Simulation summary

* Chevrel-phase YMo6S8: r²SCAN vibrational free energy (50 K) 45 meV/atom, vibrational free energy (100 K) 42 meV/atom, vibrational free energy (200 K) 29 meV/atom, vibrational free energy (298 K) 7 meV/atom, vibrational free energy (600 K) -102 meV/atom, vibrational free energy (1000 K) -304 meV/atom
* ordered Ba0.5Sr0.5Hf0.5Zr0.5O3 (P21, No. 4): r²SCAN rms displacement at 298 K (Hf, a) 0.055 Å, rms displacement at 298 K (Hf, b) 0.055 Å, rms displacement at 298 K (Hf, c) 0.056 Å, rms displacement at 298 K (Zr, a) 0.056 Å, rms displacement at 298 K (Zr, b) 0.057 Å, rms displacement at 298 K (Zr, c) 0.057 Å
* Cu2NiSiS4 (Fmm2, No. 42), at 300 K: r²SCAN frequency below which heat is carried (50%) 44 cm-1, frequency below which heat is carried (90%) 80 cm-1
* CaZn2Al2 (I4/mmm): r²SCAN phonon energy below which half of the resistivity at 77 K lies 14 meV
* BaTiN2 (P4/nmm, No. 129): r²SCAN rms displacement along one axis at 298 K (Ba) 0.087 Å, rms displacement along one axis at 298 K (Ti) 0.063 Å, rms displacement along one axis at 298 K (N) 0.085 Å
* Cs2Pb2O3 (I213, No. 199), at 300 K: r2SCAN+rVV10 frequency below which heat is carried (50%) 20 cm-1, frequency below which heat is carried (90%) 51 cm-1
* Ag2HgSiTeSe3 (Cm, No. 8): r2SCAN+SOC (remark: The undoped crystal's own electrons and holes change the coefficient by 10 μV/K or more up to 10¹⁹ per cm³ at 600 K and up to 10²⁰ at 900 K, and the second set's often at heavier doping and lower temperature too. Those values, of which some even have their sign reversed, hang on the gap, and on giving electrons and holes the same relaxation time. r2SCAN usually makes a gap too narrow. HSE06 gives these bands a gap of 0.81 eV) undoped conductivity over relaxation time (best conducting, 300 K) 0.0054 ×10¹⁸ per Ω m s, undoped conductivity over relaxation time (best conducting, 600 K) 0.32 ×10¹⁸ per Ω m s, undoped conductivity over relaxation time (best conducting, 900 K) 1.5 ×10¹⁸ per Ω m s, undoped conductivity over relaxation time (second, 300 K) 0.0034 ×10¹⁸ per Ω m s, undoped conductivity over relaxation time (second, 600 K) 0.19 ×10¹⁸ per Ω m s, undoped conductivity over relaxation time (second, 900 K) 0.89 ×10¹⁸ per Ω m s
* Ho2CdS4 (Fd-3m, No. 227): r2SCAN+rVV10 (remark: without LO-TO splitting) top optical phonon 347 cm-1
* BaW2TeO9 (P21, No. 4): r²SCAN volume 14.1 Å³/atom; vs experimental value: volume = 13.97 Å³/atom (293 K, diffraction)
* Ba5Bi2O10 (Cc, No. 9): r²SCAN highest phonon frequency 630 cm-1, highest longitudinal phonon frequency at gamma 630 cm-1, mean phonon frequency 243 cm-1, Debye temperature of the mean phonon frequency 466 K, widest phonon gap 14 cm-1, zero point energy 45.2 meV/atom
* ordered CdTe0.5Se0.5 (P-4m2, No. 115): r2SCAN+rVV10 energy above hull 15 meV/atom, cohesive energy 2.57 eV/atom, density 5.71 g/cm³, formation energy with spin-orbit coupling -0.602 eV/atom
* spinel ZnIn2O4, at 600 K: r²SCAN frequency below which heat is carried (50%) 53 cm-1, frequency below which heat is carried (90%) 136 cm-1